compound	symmetry	method	remark	result	experiment
Fe2Cr3O12	#2	hybrid DFT (HSE06)	-	largest unsigned sphere-projected magnetic moment among iron sites 3.98 μB; largest unsigned sphere-projected magnetic moment among oxygen sites 0.10 μB	-
KY2MnO5	Immm	hybrid DFT (HSE06)	-	largest unsigned sphere-projected magnetic moment among manganese sites 3.19 μB	-
MnSb3(PO4)6	#1	hybrid DFT (HSE06)	-	largest unsigned sphere-projected magnetic moment among manganese sites 3.36 μB	-
La2NiGaO6	#14	hybrid DFT (HSE06)	-	largest unsigned sphere-projected magnetic moment among nickel sites 0.93 μB	-
K3IrF7	#8	hybrid DFT (HSE06)	-	largest unsigned sphere-projected magnetic moment among iridium sites 0.54 μB	-
K4Co3F12	#12	hybrid DFT (HSE06)	-	largest unsigned sphere-projected magnetic moment among cobalt sites 3.14 μB; largest unsigned sphere-projected magnetic moment among fluorine sites 0.15 μB	-
Fe3Cl8	#12	hybrid DFT (HSE06)	-	largest unsigned sphere-projected magnetic moment among iron sites 3.88 μB; largest unsigned sphere-projected magnetic moment among chlorine sites 0.19 μB	-
Sr3OsN3	#176	hybrid DFT (HSE06)	-	largest unsigned sphere-projected magnetic moment among osmium sites 0.61 μB; largest unsigned sphere-projected magnetic moment among nitrogen sites 0.17 μB	-
SrLaCuGaO5	#9	hybrid DFT (HSE06)	-	largest unsigned sphere-projected magnetic moment among copper sites 0.68 μB	-
RbGdFeO3	#11	hybrid DFT (HSE06)	-	largest unsigned sphere-projected magnetic moment among gadolinium sites 6.87 μB; largest unsigned sphere-projected magnetic moment among iron sites 3.21 μB	-
Li4CoGeO6	C2	hybrid DFT (HSE06)	-	largest unsigned sphere-projected magnetic moment among cobalt sites 0.97 μB	-
PaOBrCl	#160	hybrid DFT (HSE06)	-	largest unsigned sphere-projected magnetic moment among protactinium sites 0.73 μB	-
YTiSi2O7	#5	hybrid DFT (HSE06)	-	largest unsigned sphere-projected magnetic moment among titanium sites 0.72 μB	-
Ag2SnF8	#12	hybrid DFT (HSE06)	-	largest unsigned sphere-projected magnetic moment among silver sites 0.60 μB; largest unsigned sphere-projected magnetic moment among fluorine sites 0.18 μB	-
Ni2GeF8	#12	hybrid DFT (HSE06)	-	largest unsigned sphere-projected magnetic moment among nickel sites 1.76 μB	-
ZnFe3O(PO4)3	P21/m	hybrid DFT (HSE06)	-	largest unsigned sphere-projected magnetic moment among iron sites 4.07 μB; largest unsigned sphere-projected magnetic moment among oxygen sites 0.12 μB	-
CsRb2MnBr5	#140	hybrid DFT (HSE06)	-	largest unsigned sphere-projected magnetic moment among manganese sites 4.40 μB	-
HgScTc2O8	#164	hybrid DFT (HSE06)	-	largest unsigned sphere-projected magnetic moment among technetium sites 0.21 μB	-
AgIrO4	#2	hybrid DFT (HSE06)	-	largest unsigned sphere-projected magnetic moment among iridium sites 0.87 μB; largest unsigned sphere-projected magnetic moment among oxygen sites 0.37 μB; largest unsigned sphere-projected magnetic moment among silver sites 0.35 μB	-
CuSeO3	Pbca	hybrid DFT (HSE06)	-	largest unsigned sphere-projected magnetic moment among copper sites 0.76 μB	CuSeO3 (monoclinic, P21/c): ordered moment = 0.46 μB (for Cu, 1.5 K, neutron diffraction)
TbCrO4	#98	hybrid DFT (HSE06)	4f moments left out	largest unsigned sphere-projected magnetic moment among chromium sites 0.79 μB	TbCrO4 (I41/a): ordered moment = 1.089 μB (for Cr, 2 K, neutron powder diffraction)
V2(PO4)3	#14	hybrid DFT (HSE06)	-	largest unsigned sphere-projected magnetic moment among vanadium sites 0.79 μB	-
Cs2Ni(NO3)4	P-1	hybrid DFT (HSE06)	-	largest unsigned sphere-projected magnetic moment among nickel sites 1.71 μB	-
RbKMnCl6	#149	hybrid DFT (HSE06)	-	largest unsigned sphere-projected magnetic moment among manganese sites 3.17 μB	-
Pb3FeF9·H2O	#2	hybrid DFT (HSE06)	-	largest unsigned sphere-projected magnetic moment among iron sites 4.08 μB; largest unsigned sphere-projected magnetic moment among fluorine sites 0.11 μB	-
V3O5F	P-1	hybrid DFT (HSE06)	-	largest unsigned sphere-projected magnetic moment among vanadium sites 1.50 μB	-
monoclinic Ba2CoSi2O7	-	hybrid DFT (HSE06)	-	largest unsigned sphere-projected magnetic moment among cobalt sites 2.53 μB	-
Cs4AgCa3F12	Im-3m	hybrid DFT (HSE06)	-	largest unsigned sphere-projected magnetic moment among silver sites 0.65 μB; largest unsigned sphere-projected magnetic moment among fluorine sites 0.10 μB	-
BiMnO4	#88	hybrid DFT (HSE06)	-	largest unsigned sphere-projected magnetic moment among manganese sites 1.60 μB	-
CrTiAsO6	#163	hybrid DFT (HSE06)	-	largest unsigned sphere-projected magnetic moment among chromium sites 2.52 μB	-
Ca2CoFeO6	#2	hybrid DFT (HSE06)	-	largest unsigned sphere-projected magnetic moment among iron sites 3.03 μB; largest unsigned sphere-projected magnetic moment among cobalt sites 2.85 μB; largest unsigned sphere-projected magnetic moment among oxygen sites 0.14 μB	-
LaAu2O4	#88	hybrid DFT (HSE06)	-	largest unsigned sphere-projected magnetic moment among gold sites 0.49 μB; largest unsigned sphere-projected magnetic moment among oxygen sites 0.12 μB	-